{"compound": "OsSbS", "space_group": "P21/c", "method": "DFT-HSE06", "theoretical E_g [eV]": 1.93, "lab value": "band gap = 1.2 eV (powder, 300 K, handbook value)"}
{"compound": "Zn2SiO4 phase III", "method": "DFT-r2SCAN", "r2SCAN-BTE phonon thermal conductivity at 300 K, maximised over all directions [W m-1 K-1]": 12.79}
{"compound": "Lu4Ni2C5", "space_group": "Pmm2", "method": "DFT-r2SCAN", "E_f [eV atom⁻¹]": -0.49}
{"compound": "Ca2Ni3Si5(1 2 1)", "space_group": "Ibam", "system": "without spin polarization", "method": "DFT-r2SCAN", "surface energy γ [J m-2]": 1.37}
{"compound": "B19 WIr(0 0 1)", "method": "DFT-r2SCAN", "surface energy γ [J m-2]": 2.69}
{"compound": "GdBO3", "space_group": "C2/c", "method": "HSE06, on the structure from r2SCAN", "high-frequency dielectric constant": 3.32}
{"compound": "TiSn4O10(1 1 2)", "space_group": "P-1", "method": "r2SCAN+rVV10", "ionization potential (IP) [eV]": 7.63}
{"compound": "GeS", "space_group": "Cmc21", "method": "r2SCAN+rVV10", "bulk elastic modulus [GPa]": 28, "lab value": "GeS (alpha-SnS type, Pnma): bulk modulus = 40.7 GPa"}